In the lab, Ag1 Ba1 Bi1 (P63/mmc) at ambient pressure shows a volume of 32.39 Å³/atom (diffraction). Within PBEsol, Ag1 Ba1 Bi1 (P6_3/mmc, no. 194) (1 GPa) is found to have a volume of 31.3 Å³/atom.
Within r2SCAN, Cd2MnO4 (Fmmm) (at 5 GPa) is found to have a largest spin moment on one atom of 2.675 μB.
Within r2SCAN, Al1 As3 Ga2 (P3m1, no. 156) is found to have a density of 4.749 g/cm³, a mean distance to the nearest neighbour of 2.454 Å, a lattice constant a of 4.010 Å, a lattice constant c of 9.821 Å and a mean distance from the Al site to its 4 nearest neighbours of 2.454 Å.
MgTiSe3 (Cm) was studied in PBEsol, where its formation energy equals -1.05 eV/atom.
Within PBE+U, MnNiAlO4 (Imma) is found to have a volume of 10.4 Å³/atom.
Within PBE, Ni1 Sb4 Sn1 V10 (I422, no. 97) is found to have a volume of 15.9 Å³/atom.
Within PBE, Ni3Ag3GaBi (Pmm2) is found to have a density of states within about 0.2 eV of the Fermi level of 0.577 states/eV per atom.
In experiments on Nb1 Se2 (R3m) at ambient pressure, the volume is 21.62 Å³/atom (diffraction). Within GFN1-xTB (tight binding), Nb1 Se2 (R3m, no. 160) (8 GPa) is found to have a volume of 15.9 Å³/atom.
Experiment gives CdSe0.25S0.75 (alloy, P63mc) a refractive index of 2.32 (film, transmission). Within r2SCAN, Cd4 S3 Se1 (Pm, no. 6) is found to have a lowest optical phonon at the zone centre (negative if imaginary) of 35.43 cm⁻¹, a mean electronic relative permittivity of 5.657 and a long-wavelength refractive index (mean over directions) of 2.378.
Cd3ZnS4 (P-43m) (+0.5% biaxial strain in the (001) plane) was studied in PET-OMat-S (machine-learned potential) (remark: without LO-TO splitting), where its highest zone-center phonon equals 280 cm-1.
Within LDA, ZrSe2 (P42/nmc) is found to have a volume of 22.7 Å³/atom.
Within PW91, Co1 Ir2 Ru3 (P-3m1, no. 164) (ε_[0001] = -0.75%, uniaxial) is found to have a theoretical band gap of 0.00 eV.
Cs1 K1 Mg1 Te2 (P-4m2, no. 115) was studied in PET-OMAD-S (machine-learned potential), where its shear modulus (Hill average) equals 7.39 GPa, its Young's modulus (Hill average) equals 19.80 GPa, its elastic constant C11 equals 30.12 GPa, its elastic constant C12 equals 14.76 GPa, its elastic constant C13 equals 15.05 GPa and its elastic constant C33 equals 37.54 GPa.
Within r2SCAN, Ir1 O8 V3 (C2/m, no. 12) is found to have a mean distance from the Ir site to its 6 nearest neighbours of 1.994 Å.
hcp Al (P6_3/mmc, no. 194) ((0001) plane strained biaxially by -1.6%) was studied in MEAM (force field), where its lowest optical phonon at the zone centre (negative if imaginary) equals 117.6 cm⁻¹.
Al1 As4 B1 Ga2 (Pm, no. 6) (ε_[100] = -1.5%, uniaxial) was studied in GFN1-xTB (tight binding), where its energy relative to the unstrained cell equals 1.108 meV/atom and its uniaxial stress, positive in tension equals -1.149 GPa.